{"compound": "HfTaNbC3", "space_group": "Imm2", "system": "(010) surface, 9.0 Å film", "method": "WC", "electron work function [eV]": 3.4}
{"compound": "(001)-oriented rutile RuO2 surface", "system": "film 6.2 angstroms in thickness", "method": "DFT-PBE", "electron work function [eV]": 4.4, "lab value": "RuO2 (P42/mnm): work function 5.1 eV"}
{"compound": "CeSn3", "system": "(111)-cut slab, film thickness ~8 Å", "method": "DFT-r2SCAN", "electron work function [eV]": 3.9}
{"compound": "(001)-oriented TiN surface", "system": "film 6.3 angstroms in thickness", "method": "DFT-PBE", "electron work function [eV]": 2.7, "lab value": "TiN (Fm-3m): work function 4.7 eV"}
{"compound": "TlPb", "system": "(11-20) film, about 10 Å thick ({110} on the underlying cubic axes), with In for the outermost Pb", "method": "DFT (LDA)", "electron work function [eV]": 4.1}
{"compound": "SrCo2As2", "space_group": "I4/mmm", "system": "(101) surface, 11.1 Å film", "method": "DFT-PBEsol", "electron work function [eV]": 4.3}
{"compound": "(101)-oriented ThCr2Si2-type LaCo2P2 surface", "system": "film 7.1 angstroms in thickness", "method": "DFT-r2SCAN", "electron work function [eV]": 4.2}
{"compound": "(001)-oriented Co2GeSi surface", "space_group": "P2_1, no. 4", "system": "film 9.0 angstroms in thickness", "method": "DFT-PBE", "electron work function [eV]": 4.4}
{"compound": "(100)-oriented MoCoNiCu surface", "space_group": "I-4m2, no. 119", "system": "film 3.6 angstroms in thickness", "method": "DFT-PBE", "electron work function [eV]": 4.5}
{"compound": "(110)-oriented VAu4 surface", "space_group": "I4/m, no. 87", "system": "film 13.6 angstroms in thickness", "method": "DFT-PBEsol", "electron work function [eV]": 5.0}
{"compound": "(110)-oriented HfCu surface", "space_group": "Pm-3m, no. 221", "system": "film 11.3 angstroms in thickness", "method": "PW91", "electron work function [eV]": 4.0}
{"compound": "graphite (C)", "space_group": "P63/mmc", "system": "sheet, 1 layer", "method": "DFT-HSE06", "remark": "doubtful", "electron work function [eV]": 4.3, "lab value": "C (graphene, P63/mmc): work function 4.5 eV (monolayer, UPS)"}
{"compound": "(100)-oriented ReCoB surface", "space_group": "Pnma, no. 62", "system": "film 11.1 angstroms in thickness", "method": "DFT-r2SCAN", "electron work function [eV]": 5.3}
{"compound": "NbW3S8", "space_group": "Cm, no. 8", "system": "isolated sheet, 1 layer thick", "method": "rev-vdW-DF2", "electron work function [eV]": 6.0}
{"compound": "(11-20)-oriented Ga2CO surface", "space_group": "R3m, no. 160", "system": "film 4.9 angstroms in thickness", "method": "DFT-PBEsol", "remark": "doubtful", "electron work function [eV]": 5.0}
{"compound": "Pd", "system": "(110)-cut slab, t ≈ 8 Å, outermost Pd atoms replaced with Ag", "method": "optB88-vdW", "electron work function [eV]": 4.7}